Calculated properties

* Cr₃PtN (R3̄m, No. 166), oxygen atom occupying a nitrogen lattice site (O_N), on 1 of 7 sublattice sites: GGA-PBEsol (remark: doubtful) density of states within about 0.4 eV of the Fermi level 1.192 states/eV per atom, spin polarisation near the Fermi level 1.78 %, largest spin moment on one atom 0.703 μB
* Ba₂SnPbOs₂O₁₂ (C2, No. 5): DFT-LDA density of states within about 0.4 eV of the Fermi level 0.540 states/eV per atom, spin polarisation near the Fermi level 3.66 %, largest spin moment on one atom 0.211 μB
* Cd3Hg2S2Te3 (R3m): r²SCAN+D3(BJ) calculated band gap 0.0 eV
* Pd₃S₂ (R32, No. 155): TASK density of states within about 0.2 eV of the Fermi level 0.351 states/eV per atom
* Ta3VW2 (P4/mmm), (110) surface, 9.0 Å film: GGA-PBEsol density of states within about 0.2 eV of the Fermi level 1.066 states/eV per atom
* PdCu₈, (100)-oriented film, roughly 12 Å in thickness, corresponding to a {110} face of the cubic parent: GGA-PBEsol (remark: doubtful) density of states within about 0.2 eV of the Fermi level 0.341 states/eV per atom
* silver tetracyanoborate (AgBC₄N₄) (P4̄3m, No. 215), platinum atom occupying a boron lattice site (Pt_B), on 1 of 4 sublattice sites: r²SCAN+rVV10 net spin moment of the cell 1 μB, largest spin moment on one atom 0.141 μB
* Cs₂NaMnH₆ (P3̄m1, No. 164), neutral cesium self-interstitial (Csᵢ), 60-site supercell: GGA-PBEsol net spin moment of the cell 11 μB, largest spin moment on one atom 1.571 μB
* Cu₂ZnBr₄ (P4̄2m, No. 111): BLYP calculated band gap 1.1 eV
* Ge₇C₅ (Cm, No. 8), aluminum atom occupying a germanium lattice site (Al_Ge) (site 5 of 7), on 1 of 21 sublattice sites: r2SCAN meta-GGA substitution energy -0.9 eV
* SnSeTe, indium atom occupying a tin lattice site (In_Sn) in a sheet, on 1 of 8 sublattice sites: DFT-LDA (remark: doubtful) work function 5.7 eV
* NiCuF₆(112̄0) slab (R3̄, No. 148), t_film = 12.2 Å: vdW-DF-cx (remark: doubtful: it includes the strain energy of another functional's geometry) surface energy 0.9 J/m2
* La₈Ir₅Ni (I4̄, No. 82): optB88-vdW density of states within about 0.4 eV of the Fermi level 0.529 states/eV per atom
* ThSi2-type yttrium disilicide: r²SCAN-L density of states within about 0.4 eV of the Fermi level 0.418 states/eV per atom
* MoMn2Ga (P4/mmm), W substituting for Mo, 12.5% W: PBEsol+DMFT largest lasting moment of a d shell in the paramagnet 0.727 μB, largest instantaneous moment of a d shell 2.106 μB
* face-centered cubic elemental silver: OFR2 (remark: doubtful) density of states within about 0.4 eV of the Fermi level 0.292 states/eV per atom
* Ga₅Al₃As₆Sb₂ (Pm, No. 6), neutral antisite gallium on the antimony sublattice (Ga_Sb) (next to 1 Al and 3 Ga), 32-atom supercell, referenced to the pure elements: optB88-vdW (remark: doubtful: it includes the strain energy of another functional's geometry) formation energy 0.9 eV
* ZrFe4Si2 (P42/mnm), (100) surface, 10.3 Å film: GGA-PBEsol mean distance to the nearest neighbour 2.345 Å, distance between the film's outermost nuclei 9.768 Å, shortest distance between two atoms 2.274 Å
* TaRu₂Fe(110) slab (Fm3̄m, No. 225), t_film = 4.3 Å: vdW-DF2 surface energy 1.9 J/m2
* HfNi₁₂Al₃ (P4/mmm, No. 123), silver atom occupying a nickel lattice site (Ag_Ni) (site 3 of 5), with 8.33% silver: r2SCAN meta-GGA density of states within about 0.4 eV of the Fermi level 0.554 states/eV per atom, spin polarisation near the Fermi level -31.97 %, net spin moment of the cell 1.597 μB, largest spin moment on one atom 0.368 μB
* Y3InS (Cmcm), (100) surface, 5.8 Å film: GGA-PBEsol density of states within about 0.2 eV of the Fermi level 0.983 states/eV per atom
* Ag₄Pd₂InSb (Immm, No. 71): PET-OMAD-S (machine-learned potential) highest zone-centre vibration of the computed cell 162.4 cm⁻¹
* MoNi₉Al₂ (P4/mmm, No. 123): GGA-PBEsol density of states within about 0.4 eV of the Fermi level 0.675 states/eV per atom, shear modulus (Hill average) 106.0 GPa, Young's modulus (Hill average) 274.0 GPa, elastic constant C11 310.8 GPa, elastic constant C12 174.0 GPa, elastic constant C13 177.8 GPa
* GeSe (R-3m), sheet, 2 layers: HSE06 hybrid DFT ionization potential 4.7 eV [experiment: GeSe (orthorhombic (GeS-type, Pnma)): ionisation energy = 5.47 eV (photoemission)]